Calculated properties

Crystal	Space group	Case	Theory	Remark	Result	experiment
SrHfO3 (strontium hafnium oxide)	Cmcm, No. 63	+3% biaxial strain in (010), no Poisson relaxation	r²SCAN+D3(BJ)	-	computed smallest direct gap 4.358 eV	SrHfO3 (Pnma): band gap = 6.1 eV (film, spectroscopic ellipsometry)
CoCuSn8	C222, No. 21	constrained to the CuPtSn8 lattice	PBEsol	without LO-TO splitting	highest zone-center phonon frequency 183 cm-1	-
Br3I2LiTl4	C2/m, No. 12	-	PBEsol	-	bulk modulus 14 GPa	-
GeMn2Pd	P4/mmm, No. 123	-	MS-B86bl	-	density of states within about 0.2 eV of the Fermi level 0.672 states/eV per atom; mean Fermi velocity 4.110 10⁵ m/s; spin polarisation near the Fermi level -12.94 %; largest spin moment on one atom 3.801 μB	-
Os2Se5	C2/m	-	MACE-MPA-0 (machine-learned potential)	-	formation energy 0.15 eV/atom	-
BaFe2Sb2	I4/mmm, No. 139	-	PBEsol+DMFT	not the ground state	computed band gap 0.00 eV	-
CaSe2	C2/c, No. 15	-	DD-r²SCANH+SOC	-	computed band gap 1.30 eV	-
AgAlS2	P63/mmc	-	r²SCAN+D3(BJ)-ATM	without LO-TO splitting	highest zone-center phonon frequency 500 cm-1	-
Ce2O2Se (cerium oxyselenide)	P-3m1, No. 164	-	PBEsol	-	formation energy -2.97 eV/atom	-
As2BiLa3	Immm, No. 71	-	PBEsol	-	formation energy -1.35 eV/atom	-
Nb2SSe7W2	P3m1, No. 156	-	LDA	-	density of states within about 0.4 eV of the Fermi level 0.405 states/eV per atom	-
alpha-diplatinum silicide	-	+1.8% [110]/[001] shear strain	MACE-MPA-0 (machine-learned potential)	-	lowest optical phonon at the zone centre (negative if imaginary) 149.9 cm⁻¹	-